Computed values

formula	symmetry	functional	remark	result	experimental value
rubidium cerium terbium selenide (Rb₂CeTbSe₄)	No. 10	r2SCAN+rVV10	-	volume per atom 31.6 Å³/atom	-
ScHfNi2Al4	Amm2	r2SCAN	metallic, and in good metals electrons carry most of the heat	K/G 1.52; longitudinal elastic wave velocity (v_l) 6.38 km/s; transverse sound velocity 3.77 km/s; average elastic wave velocity v_m 4.18 km/s; Debye temperature θ_D 499 K; lower limit of lattice thermal conductivity 1.2 W/m·K	-
intermetallic ScAuZn₂	No. 225	r2SCAN	-	real part ε_1 of the complex permittivity for 633 nm light -0.26; imaginary part of the relative permittivity at 633 nm 21	-
C₅H₃Cl₂NS₅	No. 2	r2SCAN+rVV10	-	volume per atom 16.2 Å³/atom	volume = 17.06 Å³/atom (298 K, diffraction)
ScPt2Ge	P63/mmc	r2SCAN	-	mean atoms-in-molecules (AIM) basin volume for Sc 10.3 Å3; mean atoms-in-molecules (AIM) basin volume for Pt 21.5 Å3; mean atoms-in-molecules (AIM) basin volume for Ge 14.8 Å3	-
lanthanum magnesium gold silicide (La₂MgAu₄Si₃)	No. 115	r2SCAN	-	reflectance trough wavelength 720 nm; reflectance R(λ_dip) 45 %	-
intermetallic Mg₂Rh₂PdZn₅	No. 127	r2SCAN	-	volume per atom 15.4 Å³/atom	-
intermetallic Y₂Pt₉Al	No. 65	r2SCAN	-	optical reflectivity R at 450 nm 56 %; optical reflectivity R at 550 nm 62 %; optical reflectivity R at 633 nm 63 %; optical reflectivity R at 650 nm 63 %	-
Mn₂GeTe₂F₂	No. 115	r2SCAN shifted to the HSE06 gap	-	computed E_onset − E_g 0.40 eV; photon energy at which the direct absorption coefficient reaches 10 μm⁻¹ 1.57 eV; direct contribution to the absorption coefficient at 589 nm 24 per μm; ideal solar cell efficiency for a 0.5 μm thick absorber with direct absorption only 8.1 %	-
barium iron palladium oxide (Ba₃Fe₂PdO₉)	No. 164	r2SCAN+U	-	electron occupation of the 5p subshell per barium atom 5.9; barium 5p band centre (filled states only, Fermi level at zero) -9.97 eV; electron occupation of the 3d subshell per iron atom 5.7; iron 3d band centre (filled states only, Fermi level at zero) -5.71 eV; electron occupation of the 4d subshell per palladium atom 7.8; palladium 4d band centre (filled states only, Fermi level at zero) -3.86 eV	-
Hf2ZrN	Pnna	r2SCAN	metallic, and in good metals electrons carry most of the heat	K/G 1.55; longitudinal elastic wave velocity (v_l) 5.02 km/s; transverse sound velocity 2.96 km/s; average elastic wave velocity v_m 3.28 km/s; Debye temperature θ_D 374 K; lower limit of lattice thermal conductivity 0.90 W/m·K	-
intermetallic SrGa₄Al₂	No. 71	r2SCAN	-	L* (CIELAB colour) 84; CIE 1976 a* coordinate -2; colour coordinate b* 2; C* 3	-
CrTi₃Sb₂(PO₄)₆	No. 1	r2SCAN+U	-	stiffness matrix element C44 57.1 GPa; stiffness matrix element C55 58.0 GPa; stiffness matrix element C66 50.6 GPa; stiffness matrix element C14 -12.7 GPa; stiffness matrix element C15 -0.8 GPa; stiffness matrix element C16 -1.2 GPa	-
intermetallic La₂PtAu	No. 11	r2SCAN	-	plasma energy ħω_p 4.51 eV; rms electron group velocity at E_F 5.22 ×10⁵ m/s; interconnect figure of merit ρλ 13.3 ×10⁻¹⁶ Ω m²; lowest free-carrier plasma energy 4.16 eV; highest plasma frequency ω_p in any direction 4.86 eV; ρ × λ (best axis) 11.7 ×10⁻¹⁶ Ω m²	-
intermetallic Ba₆Ag₅Zn	No. 65	r2SCAN	-	electric field gradient V_zz at Zn 0.88 ×10²¹ V/m²; quadrupole asymmetry parameter for zinc 0.09; Zn quadrupolar coupling magnitude 2.59 MHz; maximum zinc nuclear quadrupole resonance (NQR) frequency 0.775 MHz	-
CaH₂Cl₆	No. 15	r2SCAN+rVV10	-	H quadrupolar coupling magnitude 0.137 MHz; maximum hydrogen nuclear quadrupole resonance (NQR) frequency 0.103 MHz	-
intermetallic Ca₂MgZn₂	No. 15	r2SCAN	-	absorption cross section per unit volume of a small sphere in water from 400 to 700 nm 37 μm²/μm³; absorption cross section per unit volume of a small sphere in water from 700 to 1350 nm 2.8 μm²/μm³	-
sodium tantalum telluride (NaTa₂Te₄)	No. 12	r2SCAN+rVV10	-	g(E_F) 0.37 per eV per atom	-
francium strontium niobium oxide (Fr₂SrNb₂O₇)	No. 12	r2SCAN shifted to the HSE06 gap	-	static refractive index n(0) 2.06; high-frequency dielectric constant ε_∞ 4.23; index of refraction at 589 nm 2.11; optical birefringence (λ → ∞) 0.075; Δn(589 nm) 0.079; Abbe number 26	-
manganese iron boride (MnFe₃B₄)	No. 25	r2SCAN	-	electric field gradient V_zz at Mn 0.58 ×10²¹ V/m²; quadrupole asymmetry parameter for manganese 0.08; Mn quadrupolar coupling magnitude 4.63 MHz; maximum manganese nuclear quadrupole resonance (NQR) frequency 1.39 MHz	-
barium palladium platinum arsenide (Ba₂Pd₃PtAs₄)	No. 115	r2SCAN	-	maximum ρλ over the transport axes 144 ×10⁻¹⁶ Ω m²	-
NiPdPuO6	P-31c	r2SCAN+U	-	saturation magnetic polarisation J_s 0.45 T	-
intermetallic Sc₂Co₃Ga₉	No. 15	r2SCAN	-	formation energy -0.43 eV atom⁻¹	-
ScVN2	P63/mmc	r2SCAN	-	electric field gradient V_zz at Sc -0.76 ×10²¹ V/m²; quadrupole asymmetry parameter for scandium 0.00; Sc quadrupolar coupling magnitude 4.07 MHz; maximum scandium nuclear quadrupole resonance (NQR) frequency 0.871 MHz; electric field gradient V_zz at V -1.45 ×10²¹ V/m²; quadrupole asymmetry parameter for vanadium 0.00	-